{"formula": "GaN", "sg": "P63/mmc", "xc": "AM05", "volume per atom [Å³/atom]": 11.2, "experiment": "GaN (P63mc): volume = 11.52 Å³/atom (diffraction)"}
{"formula": "Br1 Cl5 K6", "sg": "Cmmm", "xc": "PET-OMAD-S (machine-learned potential)", "volume per atom [Å³/atom]": 26.8}
{"formula": "Pd3Rh", "sg": "Pm-3m", "xc": "DFT (PBEsol)", "volume per atom [Å³/atom]": 14.3}
{"formula": "LaYAl2O6", "sg": "R32", "case": "-1.2% uniaxial strain along [0001]", "xc": "MACE-MPA-0 (machine-learned potential)", "volume per atom [Å³/atom]": 10.7}
{"formula": "Co1 Cu1 Nb1", "sg": "Imma", "case": "+2.4% [001] uniaxial strain", "xc": "DFT (PBEsol)", "volume per atom [Å³/atom]": 12.8}
{"formula": "La1 Mg1 O4 Sc1", "sg": "I4mm", "xc": "CHGNet 0.3.0 (machine-learned potential)", "volume per atom [Å³/atom]": 12.6}
{"formula": "Ni1 Pd1", "sg": "P-3m1", "case": "-1.5% [1-100] uniaxial strain", "xc": "DFT (PBE)", "volume per atom [Å³/atom]": 13.3}
{"formula": "1T-SnSSe", "xc": "SevenNet-l3i5+D3(BJ) (machine-learned potential)", "volume per atom [Å³/atom]": 24.5}
{"formula": "InNaO", "sg": "P4/mmm", "xc": "DFT (PBEsol)", "volume per atom [Å³/atom]": 16.6}
{"formula": "Ge3 O8 Si1", "sg": "Immm", "case": "(001) in-plane biaxial strain of -2%", "xc": "DFT-LDA", "volume per atom [Å³/atom]": 8.6}
{"formula": "Co1 Hf2 Ni2 Si4", "sg": "Imm2", "case": "P = 12 GPa", "xc": "r2SCAN meta-GGA", "volume per atom [Å³/atom]": 13.5}
{"formula": "Ca2 F1 N1", "sg": "P-3m1", "xc": "DFT (PBEsol)", "volume per atom [Å³/atom]": 15.3}